## wolframite-type scandium orthotantalate [#13], Lu replacing Ta, with 25% lutetium
DFT (PBEsol) results
net spin moment of the cell: 2 μB
largest spin moment on one atom: 0.281 μB

## TiNbMnRu [#216]
PET-OMat-S (machine-learned potential) results
bulk modulus: 207 GPa

## Sc3AsTe2 [#15], neutral Te-on-Sc antisite (site 2 of 2), 36-atom supercell
r2SCAN meta-GGA results
mean outward shift of the defect site's first shell of neighbours: 0.197 Å
largest shift of a host atom: 0.894 Å

## Au2Ag3 [#139], Ni replacing Ag (next to 4 Ag and 8 Au), on 1 of 15 sublattice sites
PET-OMat-S (machine-learned potential) results
substitution energy: 0.60 eV

## LaAuIn5 [#123], neutral La-on-In antisite (12-fold site), 28-atom supercell
r2SCAN meta-GGA results
density of states within about 0.4 eV of the Fermi level: 0.407 states/eV per atom

## BaNiGa3 [I4mm], (100) surface, 8.8 Å film
SevenNet-l3i5 (machine-learned potential) results
surface energy: 0.51 J/m²

## YZr2N3 [P-3m1]
HSE06 hybrid DFT results
density of states within about 0.2 eV of the Fermi level: 0.227 states/eV per atom

## Cs2Sb2Al2O7 [P-3m1], (10-11) surface, 8.7 Å film
r2SCAN meta-GGA results
surface energy: 0.78 J/m²

## K2MnI3Cl3 [Fmm2]
DFT-LDA results
density of states within about 0.4 eV of the Fermi level: 0.222 states/eV per atom
spin polarisation near the Fermi level: 29.08 %
largest spin moment on one atom: 3.026 μB

## Sr2IrIn2 [#12]
HSE12s results
volume: 29.1 Å³ per atom

## herzenbergite (tin(II) sulfide), Ir replacing Sn, on 1 of 16 sublattice sites
HSE06 hybrid DFT results
calculated widest gap near the Fermi level: 0.926 eV
calculated gap between filled and empty levels: 0.926 eV
net spin moment of the cell: 1 μB
largest spin moment on one atom: 0.498 μB
lab value: undoped SnS (alpha-SnS, orthorhombic Pnma): band gap 1.05 eV

## Mn2FePtNi2 (110) surface [#99], film 5.8 angstroms in thickness
PET-OMat-S (machine-learned potential) results
surface energy: 1.94 J/m²

## Ta2Ru5As [#55]
PET-MAD-S 1.6 (machine-learned potential) results
remark: without LO-TO splitting
top optical phonon: 254 cm⁻¹

## YScMn2CSi2 (010) surface [#8], film 7.4 angstroms in thickness
HSE06 hybrid DFT results
remark: doubtful
work function: 3.81 eV

## PtAu3 [P-6m2], (11-20) surface, 8.4 Å film
DFT-LDA results
remark: doubtful: it includes the strain energy of another functional's geometry
surface energy: 1.85 J/m²

## Fr2Li2ZnHgSe4 [#21]
TASK results
calculated band gap: 2.25 eV

## SnPtO4, Ge substituting for Sn in a sheet, 16.7% Ge
HSEsol results
electron affinity: 4.84 eV

## Mo2S3Se [#187]
r2SCAN+rVV10 results
lattice constant a: 3.204 Å
lattice constant c: 25.21 Å

## KAuTe [#194], Pb replacing Au, with 12.5% lead
r2SCANh results
remark: doubtful: a missing or small moment may come from starting with too little spin, or none
net spin moment of the cell: 0.000 μB
largest spin moment on one atom: 0.000 μB

## Ti6V2CN3 [#8]
DFT-LDA results
remark: doubtful: it includes the strain energy of another functional's geometry
energy of formation: -1.28 eV per atom

## Cu3SbTe4 [Pmn21]
PET-MAD-S 1.6 (machine-learned potential) results
lowest optical phonon at the zone centre (negative if imaginary): 31.14 cm⁻¹

## NaBaNb2O6 [#65], neutral Nb self-interstitial, 30-site supercell, all Δμ = 0 relative to the elemental phases
DFT (PBEsol) results
defect formation energy: 3.23 eV

## Mg6Y6PdPtAg2Al2 [#174]
SevenNet-0 (machine-learned potential) results
energy of formation: -0.50 eV per atom

## Ti4WRu3 [#123]
PET-MAD-S 1.6 (machine-learned potential) results
shear modulus (Hill average): 84.71 GPa
Young's modulus (Hill average): 217.8 GPa
elastic constant C11: 332.4 GPa
elastic constant C12: 96.95 GPa
elastic constant C13: 78.04 GPa
elastic constant C33: 352.7 GPa